Compound, Space group, Method, Atomic volume [Å³/atom], experiment
Co2AlPb2, P-3m1, DFT (LDA), 18.2, -
cubic BeFeNiSi, No. 216, PET-OMat-S (machine-learned potential), 9.8, -
HfSn2S4Se2, Cm, PET-OMat-S+D3(BJ) (machine-learned potential), 23.2, -
WC-type TaN, -, DFT-r2SCAN, 10.8, volume = 10.78 Å³/atom (diffraction)
orthorhombic ordered NiGe0.5Si0.5, No. 31, DFT-PBE, 13.0, -
alpha-Mg, -, DFT-PBE, 22.9, volume = 23.24 Å³/atom (diffraction)
SrCl2, Pnnm, DFT-PBEsol, 32.5, SrCl2 (Fm-3m): volume = 28.23 Å³/atom (diffraction)
orthorhombic ordered Mg0.25Zn0.75S0.75Te0.25, No. 38, DFT (LDA), 21.7, -
K5NaSb2, P3m1, DFT-PBEsol, 39.7, -
monoclinic ordered Hf0.5Ti0.5MoO4, No. 3, DFT-PBEsol, 12.6, -
D03 AlV3, -, PET-OMAD-S (machine-learned potential), 13.4, -
tetragonal AlTaO4, No. 109, DFT-PBE, 10.6, AlTaO4 (C2/m): volume = 11.73 Å³/atom (diffraction)
orthorhombic LiInSe2, -, MACE-MPA-0+D3(BJ) (machine-learned potential), 25.5, -
1T-SnSe2, No. 164, PBE+D3(BJ), 25.6, volume = 25.64 Å³/atom (diffraction)
Li2MnCoAs2, P-4m2, MACE-MPA-0 (machine-learned potential), 15.0, -
CsCl-type FeRh, -, DFT-PBE, 13.6, volume = 13.41 Å³/atom (diffraction)